First-principles data

Q: What does PBEsol give for GeSiO4 [#31] ([001]–[100] shear strain: +3%)?
A: The electron band mass is 0.37 mₑ.

Task: estimate the PBE result for sibirskite (CaHBO3) (-2% (001) biaxial strain).
Answer: volume 11 Å³/atom
Measurements on unstrained CaHBO3 (P21/c) find a volume of 10.61 Å³/atom (diffraction).

Q: What does PBEsol give for GeTi3O8 [#149] (-1.5% [0001] uniaxial strain)?
A: The avg. transverse strain ε_T is 0.577 %.

Task: estimate the rigid-ion Morse (force field) result for h-magnesium monoxide [#194] (at 16 GPa).
Answer: volume 10 Å³/atom
In the lab, MgO (Fm-3m) at ambient pressure shows a volume of 9.34 Å³/atom (diffraction).

Task: estimate the r2SCAN result for 3C-aluminium nitride (-0.8% (001) biaxial strain).
Answer: ε(0) 8
In the lab, AlN (F-43m) shows a static permittivity of 8.07 (film, from the ellipsometric dielectric function).

Q: What does PBE give for the iridium platinum nickel silicide IrPt2NiSi4 [#6]?
A: The DOS near E_F (about ±0.2 eV) is 0.248 states/eV per atom.

Task: estimate the SevenNet-0+D3(BJ) (machine-learned potential) result for the barium lanthanum scandium oxide BaLaScO4 [#107] (remark: without LO-TO splitting).
Answer: highest Γ-point phonon frequency 534 cm^-1

Task: estimate the HSE06 result for an isolated sheet of Cr2I2ClBr3 (in-plane ε_xx = ε_yy = -0.5%).
Answer: magnetization M 0.8 Bohr magnetons per atom

Q: What does PBEsol give for InAuAl2P4 [Pmm2]?
A: The bulk modulus K is 82 GPa.

Task: estimate the r²SCAN+D3(BJ)-ATM result for gallium monosulfide [#186].
Answer: hole conductivity effective mass (directional harmonic mean) 0.502 mₑ

Q: What does PBE give for GaZn intermetallic [#123]?
A: The DOS near E_F (about ±0.2 eV) is 0.393 states/eV per atom.

Task: estimate the PBE+U result for the potassium magnesium vanadium fluoride K2MgVF7 [#74].
Answer: volume 15 Å³/atom